Cd3Al7B12 (P-6m2) was studied in r²SCAN, where its mean atomic volume equals 11 Å3/atom. K4Na2O6 (Pbca) was studied in HSE06+D3, where its mean atomic volume equals 16 Å3/atom. Within r²SCAN, Co2LaSrN2 (P4_2/nnm) is found to have a mean atomic volume of 17 Å3/atom. Within r²SCAN, Bi2O3 (I-43d) is found to have a mean atomic volume of 22 Å3/atom. Experiment gives Bi2O3 (P-421c) a volume of 16.88 Å³/atom (diffraction). InZn2Li4SbS8 (C2) was studied in r2SCAN+rVV10, where its mean atomic volume equals 21 Å3/atom. HgZn2Te3 (Cc) was studied in r2SCAN+rVV10, where its mean atomic volume equals 30 Å3/atom. K3Zn4InF12 (Im-3m) was studied in r2SCAN+rVV10, where its mean atomic volume equals 13 Å3/atom. CoHfB2O6 (R-3) was studied in HSE06, where its mean atomic volume equals 10 Å3/atom. Within r2SCAN+rVV10, Er2SrTe4 (Pnma) is found to have a mean atomic volume of 33 Å3/atom. Bi3Sr4Ba4SbTe2 (C2) was studied in r2SCAN+rVV10, where its mean atomic volume equals 39 Å3/atom. V4Ca6KO17 (C2/m) was studied in r2SCAN+U, where its mean atomic volume equals 15 Å3/atom. Within r²SCAN, GaNi6Nb (Pm-3m) is found to have a mean atomic volume of 12 Å3/atom.